Computed values

Crystal & Space group & Case & Theory & Remark & Calculated band gap E$_g$ [eV] & experiment \\
\hline
anatase TiO$_2$ & I4$_1$/amd, tetragonal & - & PBE0 & - & 4.3 & band gap = 3.2 eV (anatase, bulk) \\
EuPd$_2$Sn$_2$ & P4/nmm, tetragonal & - & WC & - & 0.0 & - \\
Ga5P3As2 & R3m & - & PBEsol & - & 1.0 & GaAs0.4P0.6 (alloy, F-43m): band gap = 2.1 eV (300 K) \\
Si$_4$C$_3$Ge & Amm2, orthorhombic & - & PBE+D3 & - & 0.0 & - \\
ordered Sb$_2$Se$_{1.5}$Te$_{1.25}$S$_{0.25}$ & - & 2D sheet, strained +3% along both in-plane axes & HSE06@PBE & - & 0.9 & - \\
VCrN$_2$ & P4/mmm, tetragonal & - & PBEsol & doubtful & 0.0 & - \\
Fe$_3$Ni$_3$Si$_2$ & Pmmm, orthorhombic & under biaxial strain of +2% in the (100) plane & PBEsol & - & 0.0 & - \\
Hf2TaSe6 & P-3m1 & - & vdW-DF & - & 0.0 & - \\
AlP & Fm-3m, cubic & cell parameters taken from AlAs & PBE & - & 0.0 & unstrained AlP (phase not stated): band gap = 2.45 eV (approximate) \\
SrNb$_2$O$_6$ & P4/mmm, tetragonal & under biaxial strain of +2.25% in the (001) plane & GW (G0W0@PBE) & - & 2.6 & unstrained SrNb2O6 (P21/c): band gap = 4.18 eV (powder, UV-vis diffuse reflectance absorption edge) \\
3R-MoSSe & R3m, rhombohedral & - & PBE+D3(BJ) & - & 0.7 & MoSSe (P3m1): optical gap = 1.68 eV (film, 1 layer, photoluminescence) \\
CaMgNH & I4$_1$md, tetragonal & under biaxial strain of +1.5% in the (100) plane & r²SCAN0 & - & 3.6 & - \\
GaBP$_2$ & P3m1, trigonal & - & HSE06 & - & 1.1 & - \\
AlSb & Cm, monoclinic & relaxed from P1 & HSE06 & - & 0.0 & AlSb (sphalerite, F-43m): band gap = 1.6 eV (298 K) \\
β-Sn$_3$N$_4$ & - & +2% uniaxial strain parallel to [0001] & LAK & - & 0.8 & unstrained Sn3N4 (γ, spinel, Fd-3m): band gap = 1.6 eV (direct, approximate) \\
BiSbSe$_3$ & - & 2D sheet & HSE06@PBE & - & 1.1 & - \\
Pb$_2$AlNbO$_6$ & P4/mmm, tetragonal & - & revTPSS & - & 0.8 & - \\
BaAg2GeS4 & I-42m & +1% biaxial strain in the (001) plane & LAK & - & 1.2 & unstrained BaAg2GeS4 (tetragonal, I-42m): band gap = 2.12 eV \\
HfVSSe3 & P3m1 & - & vdW-DF2 & - & 0.0 & - \\
monoclinic InSe & C2/m, monoclinic & - & PBE+D3 & doubtful: it relaxed to a cell whose proportions differ from the given one's by over 8% & 1.0 & InSe (γ): band gap = 1.25 eV (direct, bulk) \\
CaF2-type NiSi$_2$ & - & under an applied pressure of 16 GPa & r2SCAN & - & 0.0 & - \\
Hf3ZrC2N2 & C2/m & -1.2% biaxial strain in the (001) plane & PBE & - & 0.0 & - \\
CaCdFe$_5$Zn$_5$ & P3m1, trigonal & - & PBEsol & - & 0.0 & - \\
ordered Si$_{0.5}$Ge$_{0.5}$ & Pmna, orthorhombic & under biaxial strain of -3% in the (001) plane, other dimensions fixed & HSE06 & - & 0.7 & Si0.5Ge0.5 (alloy, amorphous): optical gap = 1.45 eV (film, hydrogenated a-Si,Ge:H, about 50 at.% Ge, glow discharge, Tauc plot) \\
ordered In$_{0.125}$Ga$_{0.75}$Al$_{0.125}$N & Cm, monoclinic & -1.5% uniaxial strain parallel to [100] & LAK & - & 2.4 & - \\
BiCrO$_3$ & R32, rhombohedral & -3% uniaxial strain parallel to [0001] & PBE0 & - & 2.8 & unstrained BiCrO3 (monoclinic distorted perovskite, C2/c): band gap = 1.4 eV (powder, soft X-ray emission and absorption) \\
ordered Mg$_{0.5}$Zn$_{0.5}$O & Pmmn, orthorhombic & under biaxial strain of +2% in the (010) plane & GW (G0W0@PBEsol) & - & 4.1 & Mg0.5Zn0.5O (alloy): band gap = 4.5 eV (film, metastable solid solution) \\
SrLaNi2S6 & Fm-3m & - & PBEsol & - & 0.0 & - \\
CdHg$_2$Se$_3$ & Imm2, orthorhombic & - & B3LYP & - & 0.4 & - \\
PbSnSSe & R3m, rhombohedral & - & HSE06 & - & 0.4 & - \\
Sr$_2$TiSnO$_6$ & Fm-3m, cubic & - & r2SCAN & - & 3.6 & - \\
zinc-blende GaN & F-43m & +3% uniaxial strain along [111] & PBE & - & 1.3 & unstrained GaN (zincblende, F-43m): band gap = 3.28 eV \\